[DFT (r2SCAN)] orthorhombic RuGa₆ (No. 63): worst-axis ρ_0λ = 43.4 ×10⁻¹⁶ Ω m²
[DFT (r2SCAN)] tetragonal PuPdPt₂ (No. 123): plasma frequency ω_p = 1.91 eV, root-mean-square Fermi velocity = 2.19 ×10⁵ m/s, interconnect figure of merit ρλ = 40.5 ×10⁻¹⁶ Ω m², lowest plasma frequency ω_p = 1.82 eV, maximum plasma frequency = 1.96 eV, ρ_0λ along the best axis = 40.5 ×10⁻¹⁶ Ω m²
[DFT (r2SCAN)] FeGa2Se4 (P-42m): average Bader volume of Fe = 14.7 Å3, average Bader volume of Ga = 14.7 Å3, average Bader volume of Se = 31.4 Å3
[r2SCAN+rVV10] orthorhombic Rb₂Pd₃ThS₆ (No. 69): principal component of the electric field gradient at the thorium site = -9.34 ×10²¹ V/m², electric field gradient asymmetry η at the thorium nucleus = 0.27, abs(C_Q) for Th = 702 MHz, highest pure quadrupole resonance frequency of thorium = 208 MHz
[DFT (r2SCAN)] tetragonal Zr₂N (No. 141): number of 4d electrons per zirconium atom in filled states = 2.8, occupied Zr 4d band centre relative to E_F = -2.22 eV, number of 2p electrons per nitrogen atom in filled states = 4.1, occupied N 2p band centre relative to E_F = -4.97 eV
[DFT (r2SCAN)] orthorhombic TaPt₂Cu (No. 59): average Bader volume of Ta = 12.1 Å3, average Bader volume of Pt = 18.1 Å3, average Bader volume of Cu = 11.0 Å3
[DFT (r2SCAN)] orthorhombic silicon(IV) oxide (No. 21): V/N = 17.4 Å^3/atom [expt.: volume 17.31 Å³/atom (diffraction)]
[DFT (r2SCAN)] orthorhombic VSnSb (No. 70): principal component of the electric field gradient at the antimony site = -22.9 ×10²¹ V/m², electric field gradient asymmetry η at the antimony nucleus = 0.38, abs(C_Q) for Sb = 301 MHz, highest pure quadrupole resonance frequency of antimony = 87.8 MHz